CdI2, 2D sheet, strained +4% along both in-plane axes | HSEsol | ionisation energy 7.25 eV
Ti3SiO8 (Cmmm, No. 65), under +1.2% shear between [010] and [100] | GFN1-xTB (tight binding) (remark: doubtful) | CBM effective mass 3.09 m_e
MnCd2Zn5O8 (P3m1, No. 156) | DFT-PBEsol | volume 12.9 Å3/atom
MgAlSe2I (P2/m, No. 10) | PET-MAD-S 1.6 (machine-learned potential) (remark: without LO-TO splitting) | highest-frequency Γ mode without LO–TO splitting 387 1/cm
FeSi-type CrSi, +1.5% [111] uniaxial strain, lateral dimensions fixed | DFT-PBE | near-Fermi-level density of states (DOS, window half-width ≈ 0.2 eV) 1.057 states/eV per atom
TiWNi4 (C2/m, No. 12) | DFT-PBE | theoretical electronic band gap 0.00 eV
ordered GeS0.25Se0.5Te0.25 (Pm, No. 6), +1% [100] uniaxial strain | rev-vdW-DF2 | cell length a 4.508 Å | b lattice parameter 3.904 Å | cell length c 11.07 Å | density 5.183 g/cc | mean distance to the closest neighbouring atom 2.557 Å | shortest S–neighbor distance in the first coordination shell 2.411 Å
Bi2TiAlO6 (P4/mmm, No. 123) | DFT (r2SCAN) | N(EF) 0.313 states/eV per atom
ordered NaI0.75Cl0.25 (Pm-3m, No. 221) | PET-MAD-S 1.6+D3(BJ) (machine-learned potential) | lowest optical-branch frequency at the BZ center (negative for an imaginary mode) -62.87 1/cm
Ga2AlAsSb2 (P3m1, No. 156), (0001) biaxial strain, ε = +1% | SevenNet-l3i5 (machine-learned potential) | volume 28.2 Å3/atom
rock-salt AlN | DFT (r2SCAN) (remark: doubtful: it includes the strain energy of another functional's geometry) | relative energy vs. the sphalerite-type polymorph 122.5 meV/atom
hcp Ru | SevenNet-0 (machine-learned potential) | volume 13.9 Å3/atom [measured: volume 13.57 Å³/atom (diffraction)]
AlGe2TaO6 (Fm-3m), at 2 GPa | DFT (LDA) | cell length a 7.577 Å | density 6.857 g/cc | mean distance to the closest neighbouring atom 2.020 Å | shortest Ge–neighbor distance in the first coordination shell 2.680 Å | longest Ge–neighbour distance in the first coordination sphere 2.680 Å | volume strain εV -0.931 %
ordered Cd0.75Hg0.25Se0.25Te0.75 (R3m, No. 160) | PET-OMat-S (machine-learned potential) | volume 34.9 Å3/atom
ordered MoSe1.5Te0.5 (P3m1, No. 156) | DFT-PBEsol | CBM effective mass 0.55 m_e
ordered GaSe0.75S0.25, 2D sheet | PBE+D3(BJ) (remark: doubtful) | ionisation energy 5.96 eV